crystal  symmetry  case  theory  remark  volume per atom [A^3/atom]  measured
hexagonal RuPt  P-6m2  under 2 GPa pressure  PET-MAD-S 1.6 (machine-learned potential)  -  14.3  -
Cu6PtGa  P4/mmm  -1% biaxial strain in the (110) plane  PBE  -  12.8  -
tetragonal LaNbO4 (lanthanum niobate)  I4_1/a  -  PBE  -  14.4  LaNbO4 (C2/c): volume 13.95 Å³/atom (diffraction)
Ga2AsN  R3m  -  MACE-MPA-0 (machine-learned potential)  -  17.3  -
hexagonal AgTiAl2  P-6m2  -  PBE  -  16.6  -
wurtzite-derived zinc silicon nitride  -  -  PBE  -  10.5  -
Mo2IrCo  P3m1  +0.5% biaxial strain in the (0001) plane  PET-OMat-S (machine-learned potential)  -  14.4  -
Ba2ZrTiO6  P4/mmm  +0.8% uniaxial strain along [001]  PET-OMAD-S (machine-learned potential)  -  13.6  -
trigonal ZnAl2  P-3m1  -  PBEsol  doubtful: the k-mesh, or the interpolation on it, may be too coarse  15.6  -
orthorhombic SnZn3S4  Cmmm  -  PBEsol  -  17.6  -
tetragonal PbTiN2  P4/nmm  -  PBEsol  -  14.1  -
hexagonal BN (boron nitride)  P-6m2  -  rVV10  -  9.1  BN (F-43m): volume 5.91 Å³/atom (diffraction)
trigonal CuAl5  P-3m1  uniaxially strained by -4.5% along [0001]  PBEsol  -  15.3  -
orthorhombic LiH2N  Fddd  -  PBE+D3(BJ)  -  7.4  LiH2N (I-4): volume 8.13 Å³/atom (diffraction)
trigonal ZrPtS4  P3m1  -  MACE-MPA-0+D3(BJ) (machine-learned potential)  -  20.6  -
monoclinic SnSiO3  Cm  -  SevenNet-l3i5+D3(BJ) (machine-learned potential)  -  12.7  -
orthorhombic platinum monogermanide  -  -  PET-OMat-S (machine-learned potential)  -  16.8  volume 16.14 Å³/atom (diffraction)
zincblende indium(III) arsenide  -  uniaxially strained by +2% along [111]  GFN1-xTB (tight binding)  -  28.3  unstrained InAs (F-43m): volume 27.79 Å³/atom (diffraction)
α-manganese(II) sulfide  -  -  MACE-MPA-0 (machine-learned potential)  not the ground state  16.8  volume 17.82 Å³/atom (diffraction)
trigonal InGaP2  P3m1  -  PET-MAD-S 1.6 (machine-learned potential)  -  23.0  -
orthorhombic TlY2CuS4  Cmcm  -  PET-MAD-S 1.6 (machine-learned potential)  -  23.0  -
trigonal Ga2TeSe  P3m1  biaxially strained by +2.4% in the (0001) plane  PBE+D3(BJ)  -  28.0  -
trigonal Cd2In2O5  P-3m1  under 4 GPa pressure  vdW-DF2  -  14.1  -
tetragonal MgGeZn2O4  P-42m  -  PBE  -  13.3  -
rhombohedral ZnAl  R-3m  -  PBE  -  15.9  -
BiSc3N4  C2/m  -  PET-OMAD-S (machine-learned potential)  -  12.5  -
rocksalt niobium monocarbide  Fm-3m  -  PBEsol  -  11.0  volume 11.16 Å³/atom (diffraction)
HfZrN2  C2/m  C2/m order with 50% unlike pairs  SevenNet-l3i5 (machine-learned potential)  -  12.0  -
ZrHf5C6  C2/m  -  MACE-MPA-0 (machine-learned potential)  -  12.7  -
CsCl-type cesium bromide  -  -  LAK  -  40.5  -
rhombohedral Rh2S3 (rhodium sesquisulfide)  R-3c  under 3 GPa pressure  r2SCAN  -  16.1  Rh2S3 (Pbcn) at ambient pressure: volume 15.54 Å³/atom (diffraction)
trigonal Cd4SSeTe2  P3m1  -  PBE  -  32.0  -